Simulation summary

Q: What does DFT-PBEsol give for tetragonal Cr1 Hf4 N5 (I4/m)?
A: The electronic density of states near the Fermi level (within about 0.2 eV) is 0.374 states/eV per atom, the spin polarization around the Fermi energy is 12.34 % and the highest spin magnetic moment among all atomic sites is 1.993 μ_B.

Task: estimate the DFT (LDA) result for alpha-Bi2Pd (C2/m) (started as C2/m).
Answer: electronic density of states near the Fermi level (within about 0.2 eV) 0.370 states/eV per atom

Q: What does WC give for tetragonal As2 Co1 Na2 Ni1 (P-4m2)?
A: The electronic density of states near the Fermi level (within about 0.2 eV) is 0.653 states/eV per atom, the spin polarization around the Fermi energy is -0.91 % and the highest spin magnetic moment among all atomic sites is 1.179 μ_B.

Q: What does DFT-PBEsol give for monoclinic Co1 Fe4 Ni4 Pt1 (Pm) (+4.5% biaxial strain in the (001) plane, other dimensions held)?
A: The electronic density of states near the Fermi level (within about 0.2 eV) is 0.964 states/eV per atom, the spin polarization around the Fermi energy is -62.05 % and the highest spin magnetic moment among all atomic sites is 2.909 μ_B.

Task: estimate the DFT-PBEsol result for cubic Li1 Pd1 Sn2 (Fm-3m).
Answer: electronic density of states near the Fermi level (within about 0.2 eV) 0.456 states/eV per atom, Fermi-surface average of vF 7.766 10⁵ m/s, Voigt–Reuss–Hill shear modulus 14.10 GPa, VRH Young's modulus 39.99 GPa, elastic stiffness coefficient c11 96.45 GPa and elastic stiffness coefficient c12 74.27 GPa

Q: What does PBEsol+D3(BJ) give for tetragonal Cd1 Pb1 S2 (P4/mmm) (at 6 GPa)?
A: The electronic density of states near the Fermi level (within about 0.2 eV) is 0.147 states/eV per atom.

Task: estimate the PW91 result for orthorhombic Nb1 Si6 W2 (C222) (+1% uniaxial strain along [100]).
Answer: electronic density of states near the Fermi level (within about 0.2 eV) 0.248 states/eV per atom

Q: What does WC give for rhombohedral ordered Zr0.5Ti0.5N (R-3m)?
A: The electronic density of states near the Fermi level (within about 0.2 eV) is 0.398 states/eV per atom and the Fermi-surface average of vF is 6.757 10⁵ m/s.

Q: What does DFT-r2SCAN give for Li2AuIn (F-43m) (at 5 GPa)?
A: The electronic density of states near the Fermi level (within about 0.2 eV) is 0.275 states/eV per atom and the Fermi-surface average of vF is 11.53 10⁵ m/s.

Task: estimate the DFT-r2SCAN result for tetragonal Mn2 Ni3 Pd3 (P-4m2).
Answer: electronic density of states near the Fermi level (within about 0.2 eV) 0.613 states/eV per atom, spin polarization around the Fermi energy -50.90 % and highest spin magnetic moment among all atomic sites 4.020 μ_B

Q: What does DFT-PBEsol give for Ti2NbTaSi4 (Pmmm) (+0.8% biaxial strain in the (010) plane) (remark: doubtful: the k-mesh, or the interpolation on it, may be too coarse)?
A: The electronic density of states near the Fermi level (within about 0.2 eV) is 0.546 states/eV per atom.

Q: What does DFT (LDA) give for Ge3C (C2/m)?
A: The electronic density of states near the Fermi level (within about 0.2 eV) is 0.056 states/eV per atom.

Task: estimate the DFT (LDA) result for orthorhombic Co1 Pt1 W2 (Pmm2) (at 8 GPa).
Answer: electronic density of states near the Fermi level (within about 0.2 eV) 0.537 states/eV per atom and Fermi-surface average of vF 4.721 10⁵ m/s

Q: What does DFT (LDA) give for a two-dimensional structure of As1 Br1 W1 (remark: doubtful)?
A: The electronic density of states near the Fermi level (within about 0.2 eV) is 0.233 states/eV per atom.

Task: estimate the revPBE result for trigonal C1 Nb3 P2 (P-3m1).
Answer: electronic density of states near the Fermi level (within about 0.2 eV) 0.522 states/eV per atom

Q: What does DFT-r2SCAN give for orthorhombic In1 Ni1 Zn1 Zr2 (Cmmm) (at 2.5 GPa)?
A: The electronic density of states near the Fermi level (within about 0.2 eV) is 0.536 states/eV per atom.

Task: estimate the DFT-PBE result for FeCoB2 (Amm2) (+1% uniaxial strain along [100]).
Answer: electronic density of states near the Fermi level (within about 0.2 eV) 0.642 states/eV per atom, Fermi-surface average of vF 1.991 10⁵ m/s, spin polarization around the Fermi energy -28.52 %, highest spin magnetic moment among all atomic sites 0.944 μ_B, E_strain 0.673 meV per atom and applied uniaxial stress (σ > 0 for tension) 2.468 GPa

Task: estimate the r²SCAN+rVV10 result for Hf3N2 (R3m).
Answer: electronic density of states near the Fermi level (within about 0.2 eV) 0.518 states/eV per atom

Task: estimate the LAK result for tetragonal Mo1 O6 Re1 (P4/mmm) (on the lattice of CrMoO6).
Answer: electronic density of states near the Fermi level (within about 0.2 eV) 0.149 states/eV per atom

Q: What does PBE+U give for orthorhombic Cu1 In1 O6 Sn2 (Pmm2)?
A: The electronic density of states near the Fermi level (within about 0.2 eV) is 0.192 states/eV per atom, the spin polarization around the Fermi energy is -81.58 % and the highest spin magnetic moment among all atomic sites is 0.172 μ_B.

Task: estimate the LAK result for monoclinic ordered Ta0.25Nb0.75P (C2/m).
Answer: electronic density of states near the Fermi level (within about 0.2 eV) 0.671 states/eV per atom

Q: What does DFT-PBEsol give for Sr2NbTiO6 (P4/mmm)?
A: The electronic density of states near the Fermi level (within about 0.2 eV) is 0.189 states/eV per atom.

Q: What does DFT (LDA) give for orthorhombic copper metasilicate (CuSiO3) (Pmn2_1) (at 1.5 GPa)?
A: The electronic density of states near the Fermi level (within about 0.2 eV) is 0.332 states/eV per atom.

Experimentally, Mn2AlB2 (Cmmm) has an ordered moment of 0.71 μB (for Mn, 1.6 K, neutron powder diffraction).
Q: What does DFT-PBE give for Mn2AlB2 MAB phase (Cmmm)?
A: The electronic density of states near the Fermi level (within about 0.2 eV) is 0.507 states/eV per atom, the spin polarization around the Fermi energy is 30.08 % and the highest spin magnetic moment among all atomic sites is 0.410 μ_B.